Simulation summary

compound & symmetry & system & theory & remark & result & observed \\
\hline
Cd3ZnS3Se & P3m1 & - & DFT-LDA & - & volume per atom 23.7 Å^3/atom & - \\
WC-type MoN & - & - & r²SCAN & - & volume per atom 10.1 Å^3/atom & MoN (P63mc): volume = 10.01 Å³/atom (diffraction) \\
ScGaO$_{3}$ & C2/m & -2.4% isotropic strain within the (010) plane & GGA-PBE & - & computed lowest direct band-gap energy E$_{dir}$ 3.300 eV & - \\
CsZnAs$_{3}$O$_{6}$ & R3 & - & GGA-PBEsol & without LO-TO splitting & highest phonon wavenumber at q = 0 (without LO–TO splitting) 784 cm^-1 & - \\
RuCoGeAl & P4mm & - & MACE-MPA-0 (machine-learned potential) & without LO-TO splitting & highest phonon wavenumber at q = 0 (without LO–TO splitting) 331 cm^-1 & - \\
CrNbVN$_{3}$ & P$\bar{6}$ & - & GGA-PBE & - & volume per atom 10.1 Å^3/atom & - \\
MgPtAgGa & F$\bar{4}$3m & 2 GPa & GGA-PBE & - & volume per atom 16.3 Å^3/atom & - \\
In$_{4}$AsN$_{3}$ & P$\bar{4}$3m & uniaxial strain ε = -1.5% along [001] & GGA-PBE & - & density 6.355 g/cm^3; ⟨d$_{NN}$⟩ 2.275 Å; min. As–1NN distance 2.515 Å; longest As bond length in the first coordination shell 2.515 Å; mean strain normal to the load axis 0.567 % & - \\
InScGaAlO6 & R3 & -0.75% uniaxial strain along [0001] & MACE-MPA-0 (machine-learned potential) & - & volume per atom 10.8 Å^3/atom & - \\
AgAlTe2 & I-42d & -1.5% uniaxial strain along [100] & HSE & - & computed lowest direct band-gap energy E$_{dir}$ 2.125 eV & unstrained AgAlTe2 (chalcopyrite, I-42d): band gap = 2.2 eV \\
TiN & - & - & optB88-vdW & - & near-Fermi-level density of states (DOS, window half-width ≈ 0.2 eV) 0.429 states/eV per atom; mean Fermi speed 6.915 10⁵ m/s; Hill-averaged shear modulus G$_{H}$ 190.6 GPa; VRH Young's modulus 467.1 GPa; C$_{11}$ 592.0 GPa; C$_{12}$ 128.8 GPa & shear modulus = 192 GPa (cubic), Young's modulus = 440 GPa, C11 = 631 GPa (cubic), C12 = 171 GPa (cubic) \\
Ba2PbZrO6 & P4/mmm & - & GGA-PBEsol & doubtful & hole effective mass m$_{h}$* harmonically averaged over directions 1.129 mₑ & - \\
RbZrBr$_{3}$ & P6$_{3}$/mmc & - & PET-OMat-S (machine-learned potential) & - & Hill-averaged shear modulus G$_{H}$ 7.18 GPa; VRH Young's modulus 18.87 GPa; C$_{11}$ 22.16 GPa; C$_{12}$ 10.67 GPa; C$_{13}$ 8.22 GPa; C$_{33}$ 66.56 GPa & - \\
cubic perovskite TlMnF$_{3}$ & - & uniaxial strain ε = +1.5% along [001] & r2SCANh & - & computed bandgap 3.85 eV & - \\
L12 NiPt$_{3}$ & Pm$\bar{3}$m & - & GGA-PBEsol & doubtful: it includes the strain energy of another functional's geometry & ΔE$_{f}$ -0.04 eV atom⁻¹ & - \\
Cd$_{2}$SeTe & P$\bar{4}$m2 & - & GGA-PBE & - & compression modulus 39 GPa & - \\